Computed values

MACE-MPA-0 (machine-learned potential) run on MoVSn2S8 (C2/m) finished: formation enthalpy = -0.50 eV per atom
LAK run on rhombohedral TlSbO3 (R-3) finished: directional harmonic mean hole mass ⟨1/m_h*⟩⁻¹ = 0.855 m0
HSE06@PBE run on rhombohedral Cs4BaBr6 (R-3c), +3.6% uniaxial strain along [11-20] finished: theoretical direct band gap = 5.316 eV
DFT-LDA run on rhombohedral SnCu (R-3m), on the lattice of AlCu finished: electronic density of states near the Fermi level (within about 0.2 eV) = 0.273 states/eV per atom
MS2 run on rock-salt AgCl (Fm-3m) finished: average volume per atom = 21.2 Å^3/atom; vs experimental value: volume 21.33 Å³/atom (diffraction)
DFT (PBEsol) run on cubic K2AgSbCl6 (Fm-3m) finished: theoretical VBM–CBM gap = 1.07 eV
DFT (PBEsol) run on rock-salt TiC, at 9 GPa finished: electronic density of states near the Fermi level (within about 0.2 eV) = 0.146 states/eV per atom
revPBE run on monoclinic Hf2SnPtS8 (P2/m), -2.4% uniaxial strain along [100] finished: theoretical VBM–CBM gap = 0.66 eV
PBE+D3(BJ) run on hexagonal WVSe4 (P-6m2), -2.25% uniaxial strain along [1-100], other dimensions held finished: electronic density of states near the Fermi level (within about 0.2 eV) = 0.276 states/eV per atom, spin polarization near the Fermi level = -21.49 %, maximum site-projected spin moment = 0.804 μ_B, energy difference ΔE with respect to the unstrained lattice = 5.734 meV per atom, uniaxial stress (tension positive) = -4.124 GPa
DFT (PBE) run on monoclinic Li4GeCS6 (Cm) finished: theoretical density = 2.069 g/cc, average distance from each atom to its closest neighbor = 2.097 angstrom, a = 6.551 angstrom, b = 11.25 angstrom, c = 6.662 angstrom, cell angle beta (conventional cell) = 94.63 deg
r2SCAN meta-GGA run on tetragonal Ba2GaTaO6 (P4/mmm) finished: directional harmonic mean hole mass ⟨1/m_h*⟩⁻¹ = 1.466 m0
DFT (PBE) run on cubic SrZrO3 finished: average electron effective mass = 0.51 m0
DFT (PBE) run on tetragonal BaSrRu2O6 (P4/mmm), -1% uniaxial strain along [110] finished: electronic density of states near the Fermi level (within about 0.2 eV) = 0.462 states/eV per atom, spin polarization near the Fermi level = -2.42 %, maximum site-projected spin moment = 1.002 μ_B, energy difference ΔE with respect to the unstrained lattice = 0.918 meV per atom, uniaxial stress (tension positive) = -2.190 GPa
r2SCAN meta-GGA run on monoclinic NaMnF4 (P2_1/c), spins ferromagnetic finished: net magnetic moment μ = 0.67 Bohr magnetons per atom
r2SCAN meta-GGA run on trigonal WVSe2Te2 (P3m1), on the lattice of WMoSe2Te2 finished: net magnetic moment μ = 0.16 Bohr magnetons per atom
DFT (PBEsol) run on orthorhombic Hf2ZrSnO8 (Pmm2) (remark: doubtful) finished: directional harmonic mean hole mass ⟨1/m_h*⟩⁻¹ = 1.473 m0